{"compound": "cubic K2TeCl6", "space_group": "Fm-3m, #225", "method": "WC", "calculated bandgap [eV]": 2.33}
{"compound": "AlTlF4", "space_group": "P4/mmm, #123", "method": "LDA", "volume per atom [Å3/atom]": 13.3, "observed": "volume = 13.87 Å³/atom (diffraction)"}
{"compound": "InN", "system": "(10-10) biaxial strain, ε = -1.5%", "method": "r²SCAN", "strain energy [meV/atom]": 5.277, "average in-plane normal stress (+ tensile, − compressive) [GPa]": -3.448}
{"compound": "ordered Ga0.5Al0.5Sb0.75As0.25", "space_group": "Fmm2, #42", "method": "HSE06@PBE", "calculated smallest direct gap [eV]": 1.155}
{"compound": "PtYSb", "space_group": "F-43m, #216", "system": "(001) biaxial strain, ε = +2%", "method": "PBEsol", "remark": "without LO-TO splitting", "highest optical phonon frequency at Γ [cm⁻¹]": 187}
{"compound": "B3N2P", "space_group": "Imm2, #44", "system": "under uniaxial strain of +1.6% in the [100] direction", "method": "mBJ", "remark": "doubtful", "hole effective mass mh* harmonically averaged over directions [mₑ]": 0.459}
{"compound": "YCoS3", "space_group": "Pm-3m", "method": "PBE", "remark": "doubtful", "magnetic moment [Bohr magnetons per atom]": 0.08}
{"compound": "Tl2Ga2SbBi3", "space_group": "Pm, #6", "method": "PBEsol", "volume per atom [Å3/atom]": 27.8}
{"compound": "ordered In0.5Ga0.5P0.5As0.5", "space_group": "R3m, #160", "method": "SevenNet-l3i5 (machine-learned potential)", "remark": "without LO-TO splitting", "highest optical phonon frequency at Γ [cm⁻¹]": 324}
{"compound": "GaB2N3", "space_group": "Fmm2", "method": "rVV10", "lowest optical phonon frequency at Γ (imaginary shown as negative) [cm⁻¹]": 116.1}
{"compound": "AlAs", "system": "shear strain of +1.5% between the [001] and [110] directions", "method": "GW (G0W0 from PBE)", "calculated bandgap [eV]": 2.03, "observed": "unstrained AlAs (F-43m): band gap = 2.16 eV (approximate)"}
{"compound": "Al2Li3As2", "space_group": "C2/m, #12", "method": "PBE", "volume per atom [Å3/atom]": 21.6}
{"compound": "TiBiO3", "space_group": "Pm-3m, #221", "system": "at 8 GPa", "method": "PBE+rVV10L+U", "electronic density of states near the Fermi level (within about 0.2 eV) [states/eV per atom]": 0.440}
{"compound": "Cd5LiO3F5", "space_group": "R3m, #160", "method": "HSE06@PBE", "calculated smallest direct gap [eV]": 2.298}
{"compound": "YSc2InN4", "space_group": "P4mm", "method": "r²SCAN", "lowest optical phonon frequency at Γ (imaginary shown as negative) [cm⁻¹]": 113.2}
{"compound": "Bi5Sb3", "space_group": "R3m", "system": "at 4.5 GPa", "method": "r²SCAN", "volume change [%]": -10.21}
{"compound": "ordered In0.5Ga0.5As", "space_group": "Cm, #8", "system": "Cm-ordered, unlike-pair fraction 61%", "method": "r²SCAN", "calculated bandgap [eV]": 0.29, "observed": "In0.5Ga0.5As (alloy, F-43m): band gap = 0.72 eV (polycrystal, 300 K, direct, n = 5e16 to 2.5e18 cm-3, photoconductivity)"}
{"compound": "Mo2PtNi", "space_group": "P2/m", "method": "PBE", "volume per atom [Å3/atom]": 14.5}
{"compound": "GeSi3C4", "space_group": "P3m1", "method": "GW (G0W0 from PBE)", "calculated smallest direct gap [eV]": 4.176}
{"compound": "ringwoodite (Mg2SiO4)", "system": "under uniaxial strain of +2% in the [001] direction", "method": "PBEsol", "D_calc [g/cm^3]": 3.511, "mean distance to the closest neighbouring atom [Å]": 1.785, "shortest bond length from O to its first coordination sphere [Å]": 1.676, "longest O–X distance (X = first-shell neighbor) [Å]": 1.676, "mean transverse strain ε_trans [%]": -0.485, "observed": "unstrained Mg2SiO4 (ringwoodite (γ), Fd-3m): density = 3.559 g/cm³ (single crystal)"}
{"compound": "ZnIr", "space_group": "P63/mmc, #194", "method": "r²SCAN", "remark": "doubtful", "electronic density of states near the Fermi level (within about 0.2 eV) [states/eV per atom]": 0.586, "average vF [10⁵ m/s]": 6.442}
{"compound": "defect chalcopyrite Ga2ZnSe4", "method": "r²SCAN", "electron band mass [mₑ]": 0.17}
{"compound": "HfVMo2", "space_group": "P2/m", "method": "PBE", "electronic density of states near the Fermi level (within about 0.2 eV) [states/eV per atom]": 1.102, "average vF [10⁵ m/s]": 3.936}
{"compound": "NbO2F", "space_group": "Amm2, #38", "method": "PBEsol", "heat of formation [eV atom⁻¹]": -2.82}